Computed values

In₂GaN₃ (indium gallium nitride) (P3m1) was studied in MACE-MPA-0 (machine-learned potential), where its bulk elastic modulus equals 122 GPa.

Within AM05, O₈SiSn₃ (Pmmm) (+2% biaxial strain in the (010) plane) is found to have a hole eff. mass (directional harmonic avg.) of 2.032 m0.

In3Ag5O4 (C2/m) was studied in PBEsol, where its mass density equals 7.104 g/cm^3, its mean nearest-neighbour distance equals 2.126 Å, its unit-cell edge length a equals 10.66 Å, its b-axis length equals 6.157 Å, its lattice parameter c equals 8.090 Å and its conventional unit-cell parameter β equals 123.5 deg.

Within MACE-MPA-0 (machine-learned potential), Hf₂Nb₃C₅ (hafnium niobium carbide) (R3̄m) is found to have a Hill-averaged shear modulus GH of 186.9 GPa, an isotropic Young's modulus in the Voigt–Reuss–Hill (VRH) scheme of 466.3 GPa, a C11 of 537.6 GPa, a C12 of 169.4 GPa, a C13 of 200.7 GPa and a C33 of 555.0 GPa.

CSiTaV (R3m) (+2% uniaxial strain along [0001]) was studied in PET-MAD-S 1.6 (machine-learned potential), where its energy relative to the unstrained structure equals 3.778 meV per atom and its σ_uniaxial (tensile > 0) equals 4.365 GPa.

Cd5HgS3Se3 (Cm) (+3% biaxial strain in the (001) plane) was studied in PBE, where its energy relative to the unstrained structure equals 9.358 meV per atom and its average in-plane normal stress (+ tensile, − compressive) equals 1.726 GPa.

Within PET-OMat-S (machine-learned potential), CuCoAl2 (Fm-3m) is found to have a Hill-averaged shear modulus GH of 61.29 GPa, an isotropic Young's modulus in the Voigt–Reuss–Hill (VRH) scheme of 161.2 GPa, a C11 of 180.0 GPa, a C12 of 127.4 GPa, a C44 of 106.8 GPa and a Poisson's ratio (Hill) of 0.315.

Within PBEsol, Fe2CoNi2 (R-3m) (-0.75% biaxial strain in the (0001) plane) is found to have a unit-cell edge length a of 2.443 Å, a lattice parameter c of 30.73 Å, a mass density of 9.028 g/cm^3, a mean nearest-neighbour distance of 2.443 Å, a minimum first-shell distance around Fe of 2.443 Å and a longest Fe bond length in the first coordination shell of 2.564 Å.

SrMg2As2 (P-3m1) was studied in HSE06@PBE, where its computed VBM–CBM gap equals 2.02 eV.

C₂SiZr (P3m1) (P3m1 order with 12% unlike pairs) was studied in PBE, where its cell volume per atom equals 13.4 Å³ per atom.

Within HSE06@PBE, Hf2ZrSiO8 (Cm) (at 2.5 GPa) is found to have a computed VBM–CBM gap of 5.44 eV.

intermetallic AgCu₁₁Al₄ (P4̄m2) (at 6 GPa) was studied in MACE-MPA-0 (machine-learned potential), where its cell volume per atom equals 12.3 Å³ per atom.

Within PBE0@PBE, zirconium silicate (P2/c) (at 3 GPa) is found to have a computed minimum vertical band gap of 6.598 eV.

HfTiGe₂ (hafnium titanium germanide) (Pmn2₁) was studied in PET-OMAD-S (machine-learned potential), where its Hill-averaged shear modulus GH equals 69.05 GPa and its isotropic Young's modulus in the Voigt–Reuss–Hill (VRH) scheme equals 175.7 GPa.

Al₃AsP₂ (P3̄m1) was studied in optB88-vdW, where its computed VBM–CBM gap equals 0.00 eV.

Ta3VO8 (P2/m) was studied in r2SCAN, where its magnetic moment equals 0.28 μB/atom.

trigonal tellurium was studied in PBE, where its computed VBM–CBM gap equals 0.16 eV. Experimentally, Te (P3221) has a band gap of 0.33 eV.

HfTaC2 (R-3m) was studied in vdW-DF-cx, where its ΔHf equals -0.96 eV/atom.

divanadium hydride (C2/m) (-3% biaxial strain in the (001) plane) was studied in AM05, where its electronic density of states near the Fermi level (within about 0.2 eV) equals 0.709 states/eV per atom and its average vF equals 3.605 10⁵ m/s.

Within SevenNet-l3i5 (machine-learned potential), CeAlGe (cerium aluminum germanide) (I4₁md) (-1.5% uniaxial strain along [100]) is found to have an energy relative to the unstrained structure of 1.135 meV per atom and a σ_uniaxial (tensile > 0) of -1.078 GPa.

Ge₄PbSi₂Sn (I4̄) (-2% biaxial strain in the (001) plane) was studied in PET-OMat-S (machine-learned potential), where its energy relative to the unstrained structure equals 5.954 meV per atom and its average in-plane normal stress (+ tensile, − compressive) equals -1.881 GPa.

InAuO (indium gold oxide) (Cmme) was studied in LDA+U, where its computed VBM–CBM gap equals 0.00 eV.

ZrTiSi₄ (zirconium titanium silicide) (F222) was studied in PBEsol, where its cell volume per atom equals 15.1 Å³ per atom.

CPbSeSi (R3m) (at 2 GPa) was studied in GLLB-SC (remark: doubtful), where its hole eff. mass (directional harmonic avg.) equals 0.501 m0.

A two-dimensional structure of tin monoxide (+3% uniaxial strain along a shortest lattice vector, other dimensions held) was studied in r2SCAN, where its computed minimum vertical band gap equals 3.533 eV.

C₅Ge₂Si₅ (P3m1) was studied in PBE (remark: doubtful: it includes the strain energy of another functional's geometry), where its ΔHf equals 0.82 eV/atom.

Within PBE, GaIn₃O₆ (gallium indium oxide) (Cm) (+2.4% biaxial strain in the (001) plane) is found to have an energy relative to the unstrained structure of 5.554 meV per atom and an average in-plane normal stress (+ tensile, − compressive) of 2.940 GPa.

Within r2SCAN, SrLuCuS₃ (strontium lutetium copper sulfide) (Cmcm) (+3% biaxial strain in the (001) plane, other dimensions held) is found to have a computed minimum vertical band gap of 1.817 eV.

Within LAK, SrCaZr₂O₆ (strontium calcium zirconium oxide) (Imm2) (at 15 GPa) is found to have a computed minimum vertical band gap of 4.663 eV.

W₃MoSe₈ (tungsten molybdenum selenide) (Imm2) (-1% biaxial strain in the (010) plane) was studied in PBE+D3(BJ), where its longest W bond length in the first coordination shell equals 2.530 Å and its lattice strain perpendicular to the (010) planes equals 0.405 %.

AlGaNSb (Pmm2) was studied in PBE+D3(BJ) (remark: doubtful: it includes the strain energy of another functional's geometry), where its ΔHf equals -0.15 eV/atom.

Within PBEsol, rock-salt YSe (Fm-3m) (-2% biaxial strain in the (001) plane) is found to have a cell volume per atom of 22.1 Å³ per atom. As measured, unstrained YSe (Fm-3m) has a volume of 23.19 Å³/atom (diffraction).